Calculated properties

Task: estimate the r2SCAN meta-GGA result for the (001) face of TlTeS (P1, #1) (remark: may be polar).
Answer: surface energy σ 0.3 J m-2

Task: estimate the r2SCAN meta-GGA result for LaIrIn2 (Pbcm, #57) (spin-restricted).
Answer: ρ_calc 9.97 g/cm³, cohesive energy E_c 4.67 eV per atom and electronic DOS g(E_F) 0.418 per eV per atom

Q: What does AMSET without the carriers' screening of phonons (r2SCAN's bands fitted to HSE06's, with spin-orbit coupling) give for Bi(N3)3 (P-1)?
A: The hole mobility at 900 K (AMSET) is 1 cm2/V·s, the AMSET power factor S²σ at optimal hole doping at 900 K is 1.3 μW/(cm K²), the S (AMSET, p = 10¹⁹ cm⁻³, T = 900 K) is 474 uV/K, the peak p-type ZT at 900 K with an assumed lattice thermal conductivity is 0.11, the hole mobility μ_h at 900 K along the second-highest-mobility axis (AMSET) is 1 cm2/V·s and the intrinsic hole–polar-phonon scattering rate at 900 K is 1249.1 per ps.

Q: What does r2SCAN meta-GGA give for Mn2Co3Si (P63/mmc, #194)?
A: The shear modulus μ is 84 GPa and the Young's modulus is 216 GPa.

Q: What does r2SCAN meta-GGA give for tungsten(VI) oxide (P21/c, #14)?
A: The κ_ph,a (300 K, r2SCAN BTE) is 11.15 W/m-K, the lattice thermal cond. κ_latt ∥ b (T = 300 K, r2SCAN, Boltzmann eq.) is 8.25 W/m-K, the c-axis lattice thermal conductivity at 300 K from the Boltzmann transport equation with r2SCAN is 6.20 W/m-K, the phonon mean free path at which the normalized cumulative κ_L reaches 0.5 (BTE with r2SCAN, T = 300 K) is 17.1 nm, the direction-averaged phonon thermal conductivity of the isotopically pure crystal at 300 K from the Boltzmann transport equation with r2SCAN is 8.55 W/m-K and the r2SCAN BTE 4ph share of heat-carrying phonon scattering at T = 300 K is 6.7 %.

Q: What does r2SCAN+rVV10, from the Fermi surface give for YPdAg (Pnma, #62)?
A: The average plasma frequency is 3.84 eV.

Task: estimate the r2SCAN+U result for inverse spinel nickel aluminate (Imma, #74).
Answer: formation energy per atom -2.7 eV per atom
Experiment gives NiAl2O4 (Fd-3m) a formation enthalpy of -1921 kJ/mol (298 K, Kubaschewski's thermochemical tables).

Task: estimate the Boltzmann transport with scattering in proportion to the density of states (r2SCAN's bands fitted to HSE06's, with spin-orbit coupling) result for InSbTe3 (R3m, #160) (temperature: 300, bands: hse06).
Answer: S (undoped, T = 300 K, τ⁻¹ ∝ DOS) 69 uV/K

Task: estimate the r2SCAN meta-GGA result for CdAlSbSe (R3m, #160).
Answer: bulk elastic modulus 53 GPa

Q: What does DD-r2SCANH with spin-orbit coupling give for chalcopyrite copper aluminum ditelluride?
A: The calculated band gap is 2.2 eV.
Experiment gives it a band gap of 2.06 eV (approximate).

Task: estimate the r2SCAN+rVV10 result for the (110) face of chalcopyrite BeSnAs2.
Answer: surface energy σ 1.0 J m-2

Q: What does HSE06 hybrid DFT give for Mg2Sn3O8 (P63mc, #186)?
A: The highest principal lattice thermal conductivity at 300 K from the Peierls–Boltzmann equation with the HSE06 hybrid functional is 13.66 W/m-K.

Q: What does r2SCAN meta-GGA give for MgSbF5 (C2/c)?
A: The shear modulus μ is 22 GPa and the Young's modulus is 56 GPa.

Task: estimate the r2SCAN+U result for wolframite-type magnesium tungstate.
Answer: bulk elastic modulus 150 GPa
In the lab, it shows a bulk modulus of 144 GPa (single crystal, high-pressure single-crystal diffraction of Macavei and Schulz).

Q: What does r2SCAN meta-GGA give for Nb8Fe (I4/mmm, #139)?
A: The shear modulus μ is 33 GPa and the Young's modulus is 93 GPa.

Task: estimate the r2SCAN+rVV10 result for KWSbO6 (Ima2, #46).
Answer: ρ_calc 5.40 g/cm³, decomposition energy (negative if stable) -16 meV/atom and cohesive energy E_c 5.35 eV per atom
Experimentally, KWSbO6 (pyrochlore-related, Fd-3m) has a density of 5.4886 g/cm³ (powder, calculated from X-ray cell).